Computed values

compound & symmetry & case & measured & method & remark & mean atomic volume [Å^3/atom] \\
\hline
Zr3GeO8 & Pmmm & +3% strain applied along the [010] axis & unstrained Zr3GeO8 (I-42m): volume 10.91 Å³/atom (diffraction) & r2SCAN meta-GGA & - & 12 \\
SnSi3Ge4 & Cm & ordering with Cm symmetry, 33% of pairs unlike & - & DFT (PBE) & - & 24 \\
CaSi & P63/mmc & - & CaSi (Cmcm): volume 24.22 Å³/atom (diffraction) & PBE+D3(BJ) & - & 24 \\
beta-Y2Si2O7 & C2/m & - & volume 12.91 Å³/atom (100 K, diffraction) & MACE-MPA-0 (machine-learned potential) & - & 13 \\
Ru2IrNiSi8 & R3m & at 15 GPa & - & PET-OMAD-S (machine-learned potential) & - & 13 \\
HfSnSe4 & Cmmm & - & - & DFT (PBE) & - & 28 \\
YLuO3 & P3m1 & - & - & PET-OMat-S (machine-learned potential) & - & 13 \\
Hf2ZrNbN4 & P-6m2 & - & - & PET-MAD-S 1.6 (machine-learned potential) & - & 11 \\
wurtzite BeTe & - & - & - & PBE+D3 & - & 22 \\
pre-perovskite PbTiO3 & I4/m & -3% equibiaxial strain in (001) & unstrained PbTiO3 (I4/m): volume 14.65 Å³/atom (293 K, diffraction) & PET-OMat-S (machine-learned potential) & - & 15 \\
α-Ga & - & - & volume 19.47 Å³/atom (diffraction) & PET-OMat-S (machine-learned potential) & - & 20 \\
Ir3Co7 & P3m1 & +1% equibiaxial strain in (0001) & - & DFT (PBEsol) & - & 12 \\
W & Im-3m & - & volume 15.85 Å³/atom (298 K, diffraction) & LAK & - & 16 \\
anatase HfO2 & - & - & HfO2 (P21/c): volume 11.53 Å³/atom (diffraction) & vdW-DF-C09 & - & 14 \\
CuAu-I ordered InGaAs2 & - & +0.75% equibiaxial strain in (001) & - & vdW-DF-C09 & - & 26 \\
Mg2SSe & P-4m2 & -0.5% strain applied along the [110] axis & - & WC & - & 24 \\
hcp Ru & P6_3/mmc & - & volume 13.57 Å³/atom (diffraction) & optB86b-vdW & - & 13 \\
Pb5SSe2Te2 & R3m & +2.4% biaxial strain in the (0001) plane & - & GFN1-xTB (tight binding) & - & 27 \\
cubic Ti2C & - & +0.8% equibiaxial strain in (110) & - & DFT (PBEsol) & - & 13 \\
YSc2InN4 & Cm & - & - & PET-OMAD-S (machine-learned potential) & - & 12 \\
CsCdF2I & Pmmm & +0.5% equibiaxial strain in (001) & - & PET-OMat-S (machine-learned potential) & - & 28 \\
CuGaTe2 & I41/amd & - & - & r2SCAN meta-GGA & - & 23 \\
spinel MnCr2S4 & Fd-3m & - & volume 18.45 Å³/atom (diffraction) & PET-OMat-S (machine-learned potential) & not the ground state & 19 \\
Be2Ge & Fm-3m & - & - & DFT (PBE) & - & 13 \\
Rb2SnBrClI4 & I4mm & - & - & PET-MAD-S 1.6 (machine-learned potential) & - & 40 \\
CuGeO2 & Cm & - & - & rev-vdW-DF2 & - & 12 \\
In5AlP4As2 & Cm & +3% equibiaxial strain in (001) & - & PET-MAD-S 1.6 (machine-learned potential) & - & 27 \\
BeZnSeTe & R3m & - & - & DFT-LDA & - & 22 \\
CuAlCl2Br2 & Cm & - & - & DFT-LDA & - & 22 \\
In8P5As3 & Pm & - & - & GFN1-xTB (tight binding) & - & 27 \\
Zr3MoN4 & Cmmm & -0.75% strain applied along the [010] axis & - & PET-OMAD-S (machine-learned potential) & - & 11 \\
InAlN2 & P-6m2 & - & - & PET-OMAD-S+D3(BJ) (machine-learned potential) & - & 12 \\